WMoSTe₃ (space group C2/m, #12), 2D slab, 2L by DFT-HSE06 -> calculated band gap 1.37 eV
Ni₂GeSi(001) surface (space group P2₁, #4), 9.2 Å thick by DFT-r2SCAN -> surface energy γ 0.70 J/m2
ZrSnO₄(001) surface (space group I4₁/amd, #141), 3.4 Å thick by PBE0@PBE -> calculated band gap 2.33 eV
L10 NiZn (space group P4/mmm), (110) surface, 3.8 Å film by DFT-PBEsol (remark: doubtful) -> electronic DOS in a window of about ±0.2 eV centered on the Fermi energy 0.519 states/eV per atom
galena (PbS), (001) surface, 14.8 Å thick by DFT-PBEsol -> electron affinity (EA) 3.63 eV; vs experiment: PbS (Fm-3m): electron affinity 4.6 eV (300 K)
MoSnSi (space group P3212), Al substituting for Sn, 1 in 9 by DFT-PBEsol -> a 4.902 Å, lattice constant c 6.933 Å, avg. dopant–NN distance (10 neighbors) 2.696 Å, atomic volume change ΔΩ/Ω_0 -1.347 %
Si₂CGe(100) surface (space group Pmn2₁, #31), 8.5 Å thick by revPBE+D3(BJ) -> calculated minimum direct band gap 0.758 eV
Nb₂WV₃C₃ (space group R3, #146) by vdW-DF-cx (remark: doubtful: the average over energy may be far from the value at the Fermi level itself, and can even change the other way) -> electronic DOS in a window of about ±0.4 eV centered on the Fermi energy 0.519 states/eV per atom
RuIr₃O₈ (space group Cmmm, #65), V(Ir)× center (site 2 of 2), 24 atoms/cell by DFT-PBE -> mean radial shift ⟨Δr⟩ of the defect's first neighbours (negative if inward) 0.140 Å, maximum host-atom displacement Δr_max 0.198 Å
3R-WS₂ (space group R3m, #160), 2D slab, 2L by r2SCAN+rVV10 (remark: doubtful) -> IP 5.50 eV; vs experiment: WS2 (R3m): ionisation energy 5.74 eV (film, 1 layer)
SnPtS₂Se₂ (space group P3m1, #156) by PBE+D3(BJ) -> a 3.696 Å, lattice constant c 11.09 Å
Ti₂HfCN₂ (space group I4/mmm, #139), Hf(Ti)× center, pure-element reservoirs, 30-atom supercell by DFT-PBEsol (remark: doubtful) -> formation energy -0.16 eV